[r²SCAN] ZrPdO3 (P-1, triclinic): mass density = 6.71 g/cm³, E_coh = 6.08 eV/atom, density of states at the Fermi level = 0.098 per eV per atom
[r²SCAN] Zr3O (Imma, orthorhombic), (120) facet: surface energy per unit area = 1.9 J/m^2
[r²SCAN] Au2TiSi (Cmcm): mass density = 11.99 g/cm³, decomposition energy ΔEd (compound minus competing phases) = 28 meV/atom, E_coh = 4.42 eV/atom, density of states at the Fermi level = 0.44 per eV per atom
[r²SCAN] SrRa3Si2O8 (C2/c, monoclinic): magnetic moment = 0.0 μB/atom
[r2SCAN+U] VTiO4 (Amm2, orthorhombic): mass density = 4.41 g/cm³, decomposition energy ΔEd (compound minus competing phases) = 20 meV/atom
[r²SCAN] alpha-TeO2 (P4_12_12, tetragonal): V/N = 15 A^3/atom [measured: volume 14.66 Å³/atom (diffraction)]
[r2SCAN+DMFT at 600 K with J = 0.72 eV and a fixed double counting] Mn3SiC (Cmcm), j: 0.72, double counting: fixed, bands: r2scan, kelvin: 600: magnetic-ion contribution to the states at the poorer edge of the DMFT gap (0 if there is no gap or a wide band sets it) = 0.00 %
[r²SCAN] TiSr2O3 (Immm, orthorhombic): largest atom-resolved magnetic moment = 0.25 μB, volume magnetization μ0M = 0.00 T, unsigned degree of spin polarisation at EF = 0.00 %, ferromagnetic stabilization energy relative to the lowest competing magnetic order = -17 meV per magnetic atom
[r2SCAN+rVV10] YC3N5 (Pmmn): V/N = 12 A^3/atom
[r²SCAN] BaSr2MoSe6 (P2): magnetic moment = 0.0 μB/atom
[r²SCAN] WNF (P-3, trigonal) (remark: the magnetic order is undecided): magnetic moment = 0.0 μB/atom
[PBEsol+DMFT at 600 K with a fixed double counting, paramagnetic] PdCoMg2 (Fm-3m, cubic), double counting: fixed, bands: pbesol, kelvin: 600: band gap of the paramagnetic state from DMFT = 0.0 eV, m*/m_band (DMFT) = 1.89, Sommerfeld coefficient γ per formula unit from DMFT = 11.9 mJ/(mol K²), largest long-time local moment (z component, paramagnetic DMFT) = 0.51 μB, maximum instantaneous local moment along a single axis (DMFT) = 1.34 μB